Simulation summary

When Ge₂SeO₃ (P2₁, no. 4) is calculated with r2SCAN (remark: doubtful), the harmonic mean of the directional hole effective masses is 3.128 m₀. When neutral Vac_V (next to 14 V) in V₃Al (Cmmm, no. 65) (36-atom host supercell) is calculated with HISS, the density of electronic states g(E) within roughly 0.4 eV on either side of the Fermi level is 0.658 states/eV per atom. When InS (Pnnm) is calculated with HSE06, the calculated maximum gap around the Fermi energy is 2.524 eV and the calculated energy gap between occupied and unoccupied states is 2.524 eV. In experiments on it, the band gap is 1.9 eV (single crystal, 300 K, optical measurements). We ran r2SCAN on the (001) surface of CoCr2Te4 (C2/m) (11.6 Å film) and found that its surface energy γ is 0.91 J/m^2. We ran LDA on Y4Ir2Pd (C2/m) and found that its calculated electronic band gap is 0.00 eV. We ran LDA on neutral V_Ir in ZrIrGa₅ (P4/mmm, no. 123) (28-atom supercell, elemental reference states) and found that its E_f is 1.75 eV. We ran vdW-DF-cx on Li substituting for Si in Hf3Si2 (P4/mbm) (1 in 12) (remark: doubtful: it includes the strain energy of another functional's geometry) and found that its substitution energy is 3.15 eV. When Ag₅Cu (P3̄m1, no. 164) is calculated with r2SCAN+rVV10, the density of electronic states g(E) within roughly 0.4 eV on either side of the Fermi level is 0.239 states/eV per atom. When Hf_Ca in Ca₂Pd₄Ge₃Si (C222, no. 21) (substituted fraction x = 1/6) is calculated with r2SCAN, the density of electronic states g(E) within roughly 0.4 eV on either side of the Fermi level is 0.434 states/eV per atom. When FeCoGa (I4mm) is calculated with HSE06, the density of electronic states g(E) within roughly 0.4 eV on either side of the Fermi level is 0.360 states/eV per atom, the spin polarization ratio near the Fermi energy is -50.16 % and the maximum spin magnetic moment on a single atom is 3.034 Bohr magnetons. When neutral V_Pd (next to 10 Pd and 2 Ta) in TaPd₇ (C2/m, no. 12) (32-atom host supercell) is calculated with r2SCAN, the density of electronic states g(E) within roughly 0.4 eV on either side of the Fermi level is 0.521 states/eV per atom. We ran HSE06 on Cu₄In₃AlO₈ (P3̄m1, no. 164) and found that its calculated maximum gap around the Fermi energy is 1.843 eV and its calculated energy gap between occupied and unoccupied states is 1.843 eV. We ran PBEsol on a sheet of Mo3S5Te (remark: doubtful) and found that its electron affinity χ is 3.65 eV. When CaRh₂GaGe (P4/nmm, no. 129) is calculated with vdW-DF, the density of electronic states g(E) within roughly 0.2 eV on either side of the Fermi level is 0.403 states/eV per atom. When Bi_Hf (site 1 of 2) in Hf₂ZrTaS₈ (P2/m, no. 10) (substituted fraction x = 1/4) is calculated with rev-vdW-DF2, the density of electronic states g(E) within roughly 0.4 eV on either side of the Fermi level is 0.346 states/eV per atom. We ran PET-MAD-S 1.6 (machine-learned potential) on Zn substituting for Sn in WNi9Sn2 (P4/mmm) (1 in 8) and found that its substitution energy is -0.14 eV. When a neutral S vacancy (site 1 of 2) in Sn2SSe3 (P3m1) (36-atom cell, from the pure elements) is calculated with SOGGA (remark: doubtful: it includes the strain energy of another functional's geometry), the E_f is 1.20 eV. We ran BEEF-vdW on Ga substituting for Pt in Li2PtH6 (Fm-3m) (1 in 8) and found that its total spin moment ms of the cell is 0.999 Bohr magnetons and its maximum spin magnetic moment on a single atom is 0.070 Bohr magnetons. We ran r2SCAN on Rh substituting for Sc in Sc4C3 (I-43d) (1 in 16) and found that its substitution energy is 2.45 eV. When La₂CoIr₃ (R3̄m, no. 166) is calculated with HSE06, the calculated electronic band gap is 0.00 eV. When Zn_In (site 3 of 3) in In₃GaAs₄ (P4̄m2, no. 115) (substituted fraction x = 1/12) is calculated with r2SCAN, the a-axis lattice constant is 4.199 Å, the unit-cell parameter c is 24.11 Å, the mean distance between the dopant and its 4 nearest neighbours is 2.470 Å and the per-atom volume change ΔV/V0 is -1.588 %. When AgBC₄N₄ (P4̄3m, no. 215) is calculated with PBEsol+D3(BJ), the electron effective mass m* is 2.70 m₀. When ScZr₈ (001) (I4/mmm, no. 139) (6.6 Å slab) is calculated with r2SCAN, the surface energy γ is 1.48 J/m^2. When Na_Li in Li₂TlBiCl₆ (R3̄, no. 148) (substituted fraction x = 1/6) is calculated with HSE06, the calculated maximum gap around the Fermi energy is 4.259 eV and the calculated energy gap between occupied and unoccupied states is 4.259 eV. We ran PBEsol on KLiPdCl₆ (112̄0) (P312, no. 149) (9.4 Å slab) and found that its electron affinity χ is 6.67 eV. When ZrPd₂O₆ (P3̄1m, no. 162) is calculated with SevenNet-l3i5 (machine-learned potential), the elastic stiffness coefficient c44 is 97.22 GPa, the isotropic Poisson ratio (VRH) is 0.324, the polycrystalline longitudinal sound velocity is 6.796 km s⁻¹, the S-wave velocity of the polycrystalline material is 3.466 km s⁻¹ and the Debye temperature (elastic) is 507.0 K. We ran r2SCAN on La₃AuS₆ (110) (P1̄, no. 2) (7.1 Å slab) and found that its ionization energy is 5.49 eV. We ran HSE06 on Rb₂LiVS₄ (010) (Fddd, no. 70) (16.3 Å slab) and found that its surface energy γ is 0.21 J/m^2. We ran r2SCAN on a (001) film of ScHfNi (about 8 Å thick (on the ordered crystal's own axes)) and found that its vacuum work function is 3.04 eV. We ran HSE06 on neutral V_Nb in NbW₃ (P4₂/mmc, no. 131) (32-atom host supercell) and found that its density of electronic states g(E) within roughly 0.4 eV on either side of the Fermi level is 0.503 states/eV per atom. We ran SOGGA11 on neutral V_C (next to 4 Si) in Ge₅Si₉C₂ (Pm, no. 6) (32-atom host supercell) and found that its calculated energy gap between occupied and unoccupied states is 0.000 eV. When HfTiZn₂ (Fm3̄m, no. 225) is calculated with HSE06, the density of electronic states g(E) within roughly 0.4 eV on either side of the Fermi level is 0.352 states/eV per atom.